Simulation summary

Formula & Symmetry & System & Method & Remark & Result & expt. \\
\hline
ordered TaAs0.75P1.25 & P1 & - & PET-OMAD-S (machine-learned potential) & - & compression modulus 151 GPa & - \\
Sr3Zn3BiAs2H3 & R3 & - & HSE06 & - & lowest zone-centre optic mode frequency (negative when imaginary) 68.34 cm⁻¹ & - \\
BaInBi & P3m1 & - & PBEsol & - & calculated lowest direct bandgap 0.542 eV & - \\
AgZnVS4 & I-4 & - & r²SCAN & - & θ_D from elastic constants 224.2 K & - \\
SrCaNCl & P6_3mc & - & PBEsol & - & average electron effective mass 0.71 m0 & - \\
Zn2GeSiSbP3 & P1 & - & r²SCAN & - & lowest zone-centre optic mode frequency (negative when imaginary) 86.52 cm⁻¹ & - \\
beta-MoSi2 & P6222 & +1.2% biaxial strain in the (10-10) plane & BEEF-vdW & without LO-TO splitting & maximum zone-center phonon frequency (no LO-TO splitting) 394 cm⁻¹ & unstrained MoSi2 (I4/mmm): highest zone-centre phonon = 440 cm⁻¹ (Raman scattering) \\
HfZrS4 & C2/c & - & r2SCAN+rVV10 & - & atomic volume 22.6 Å^3/atom & - \\
CrCu5 & Cmmm & cell parameters taken from CrRh5 & PBEsol & without LO-TO splitting & maximum zone-center phonon frequency (no LO-TO splitting) 214 cm⁻¹ & - \\
Ba4Zr3PbO12 & Im-3m & -1.6% uniaxial deformation along [111] & r²SCAN & - & atomic volume 14.9 Å^3/atom & - \\
AgSnGaF6 & P312 & -1% isotropic strain within the (11-20) plane & HSE06+BSE & - & lowest direct exciton binding energy 1.661 eV & - \\
SeP2O6F2 & P-3 & - & rVV10 & - & directional harmonic mean hole mass ⟨1/m_h*⟩⁻¹ 4.554 m0; G_H 22.89 GPa; VRH Young's modulus 54.31 GPa; elastic stiffness constant C11 87.62 GPa; elastic stiffness constant C12 9.57 GPa & - \\
ordered W0.375Mo0.625 & Im-3m & - & optB88-vdW & - & atomic volume 15.9 Å^3/atom & - \\
In2Al4Se3S3 & Cm & - & rVV10 & - & formation energy -0.74 eV per atom & - \\
ZrSiC2 & P3m1 & at 7.5 GPa & PET-OMat-S+D3(BJ) (machine-learned potential) & without LO-TO splitting & maximum zone-center phonon frequency (no LO-TO splitting) 820 cm⁻¹ & - \\
Ti3Ni & P4/mmm & - & PBEsol & - & formation energy -0.21 eV per atom & - \\
In3Al4As7 & R3m & - & PET-OMAD-S (machine-learned potential) & without LO-TO splitting & maximum zone-center phonon frequency (no LO-TO splitting) 362 cm⁻¹ & - \\
Sr2MgAl & P4mm & - & r2SCAN+SOC & doubtful & electronic density of states near the Fermi level (within about 0.2 eV) 0.761 states/eV per atom & - \\
K2OsO2Br2Cl2 & Fmmm & - & HSE06 & - & atomic volume 26.8 Å^3/atom & - \\
orthorhombic diantimony triselenide & Pnma & +2% uniaxial deformation along [001], cell otherwise fixed & MACE-MPA-0+D3(BJ) (machine-learned potential) & - & strain energy per atom 1.539 meV atom⁻¹; σ (uniaxial, tension positive) 0.872 GPa & - \\
Ba3TaNbO8 & R3m & - & r2SCAN+D3(BJ)-ATM & - & formation energy -3.22 eV per atom & - \\
ZrSnPtS6 & P3m1 & shear strain of +0.75% between the [1-100] and [0001] directions & rVV10 & - & lowest zone-centre optic mode frequency (negative when imaginary) 25.06 cm⁻¹ & - \\
KTiF2Br2 & P4/mmm & - & SevenNet-0 (machine-learned potential) & - & atomic volume 23.7 Å^3/atom & - \\
BeZnTe2 & P3m1 & - & PBEsol & - & formation energy -0.34 eV per atom & - \\